We ran r2SCAN meta-GGA on Nb2TiZr3Ge4 in Amm2 (+4.5% shear strain between [001] and [010]) and found that its calculated energy gap is 0.00 eV.

We ran sX-LDA on C15H26O3S in P1 (at 1.5 GPa) and found that its calculated energy gap is 5.54 eV.

When oxammite (C2H10N2O5) (at 8 GPa) is calculated with HSE06+D3(BJ), the average volume per atom is 6.6 Å^3/atom. Experiment gives C2H10N2O5 (P21212) at ambient pressure a volume of 8.27 Å³/atom (diffraction).

When Zr4N3 in R3m (-0.8% biaxial strain in the (0001) plane) is calculated with MACE-MPA-0 (machine-learned potential), the average volume per atom is 13.9 Å^3/atom.

We ran r2SCAN meta-GGA on GeSe2 (germanium diselenide) in Fdd2 (+1.8% shear strain between [100] and [010]) and found that its hole eff. mass (directional harmonic avg.) is 3.409 m_0, its strain-induced change in total energy is 0.436 meV/atom and its shear stress τ is 0.246 GPa.

We ran SevenNet-l3i5 (machine-learned potential) on GaCuSi2O6 in R3 and found that its formation energy is -1.95 eV/atom.

When Ga2ZnCuRh4 in P4/mmm is calculated with BLYP, the average DOS within approximately ±0.2 eV of the Fermi level is 0.586 states/eV per atom.

We ran SevenNet-0 (machine-learned potential) on SbSO in I4/mmm and found that its formation energy is -0.69 eV/atom.

When Cu4MnS5 in I-4 is calculated with HSE06 hybrid DFT, the total magnetic moment per atom is 0.10 μB/atom.

When Pb4Au3Ba2As in P-4m2 (on the lattice of Ba2Au3Sn4As) is calculated with HISS, the average DOS within approximately ±0.2 eV of the Fermi level is 0.326 states/eV per atom.

We ran PET-OMat-S (machine-learned potential) on Hg3Ta in P-6m2 and found that its formation energy is 0.35 eV/atom.

We ran HSE06 hybrid DFT on hexagonal LiO in P63/mmc (-1.5% biaxial strain in the (10-10) plane) (remark: doubtful: two programs disagree under PBEsol) and found that its m_e* is 0.87 m_0.

When SiTe2 (silicon ditelluride) in Pa-3 is calculated with OFR2, the average DOS within approximately ±0.4 eV of the Fermi level is 0.574 states/eV per atom.

When FeRu2LaO6 in R3 (-2.4% biaxial strain in the (0001) plane) is calculated with DFT (PBEsol), the total magnetic moment per atom is 0.30 μB/atom.

When ReSnNb2Se8 in Cm (+2.25% uniaxial strain along [010], other dimensions held) is calculated with DFT-LDA, the average DOS within approximately ±0.4 eV of the Fermi level is 0.431 states/eV per atom.

When Fe2AgSbTe4 in C2 is calculated with SevenNet-l3i5 (machine-learned potential) (remark: doubtful: it relaxed to a cell whose proportions differ from the given one's by over 8%), the average volume per atom is 28.0 Å^3/atom.

When GaSrSiH in P3m1 (-1.2% biaxial strain in the (10-10) plane) is calculated with DFT (PBEsol), the strain-induced change in total energy is 2.298 meV/atom and the mean in-plane stress σ_∥ (positive = tensile) is -1.442 GPa.

When Ti3O in R32 (at 4 GPa) is calculated with r2SCAN meta-GGA, the relative change in volume ΔV/V_0 is -2.289 %.

We ran DFT (PBEsol) on NiNa2Mn2O6 in R3 (on the lattice of NiAg2Mn2O6) and found that its average nearest-neighbour interatomic distance is 2.018 Å and its mean bond length between the Na site and its 11 nearest neighbours is 2.656 Å.

When Na3PuO4 in Fmmm (+2.4% biaxial strain in the (001) plane) is calculated with r2SCAN meta-GGA, the total magnetic moment per atom is 0.38 μB/atom.

We ran r2SCAN meta-GGA on AlNi2Hf2As in I-42d (+2% uniaxial strain along [001], other dimensions held) (remark: doubtful) and found that its m_e* is 0.54 m_0.

We ran M11 on C7Br9N in Fdd2 and found that its calculated energy gap is 8.59 eV.

When C14H10 in P2_1 (at 2 GPa) is calculated with rVV10, the calculated energy gap is 2.52 eV.

We ran r2SCAN meta-GGA on Ba3BiAs4 in Immm (+2.25% uniaxial strain along [001]) and found that its calculated energy gap is 0.00 eV.

When WNbNaO6 in P-42_1m is calculated with HSE06 hybrid DFT, the density is 5.872 g/cm³, the average nearest-neighbour interatomic distance is 1.903 Å, the a is 4.738 Å, the lattice parameter c is 9.971 Å and the mean bond length between the Na site and its 6 nearest neighbours is 2.422 Å.

We ran WC on BiInAu3 in P3m1 (+1% biaxial strain in the (0001) plane) and found that its average volume per atom is 23.0 Å^3/atom.

When wurtzite gallium(III) arsenide in P6_3mc is calculated with MS2, the m_e* is 0.05 m_0. As measured, GaAs (phase not stated) has an electron mass of 0.067 m_e (isotropic).

We ran DFT-LDA on TlSe-type GaInSe2 (started as I4/mcm) (remark: doubtful: it includes the strain energy of another functional's geometry) and found that its formation energy is -0.43 eV/atom.

When AuCu3-type Sn3Gd is calculated with HSE12s (remark: not the ground state), the calculated energy gap is 0.00 eV.

We ran RPA@r2SCAN on YC (yttrium monocarbide) in P-6m2 and found that its energy difference ΔE with respect to the Cmcm phase is 299.2 meV/atom.

We ran r2SCAN meta-GGA on AlRhMo2 in P4/mmm and found that its density is 9.046 g/cm³, its average nearest-neighbour interatomic distance is 2.745 Å, its a is 2.752 Å, its lattice parameter c is 7.797 Å and its mean bond length between the Al site and its 12 nearest neighbours is 2.762 Å.

We ran MACE-MPA-0 (machine-learned potential) on Ru7Fe in Fm-3m and found that its average volume per atom is 13.7 Å^3/atom.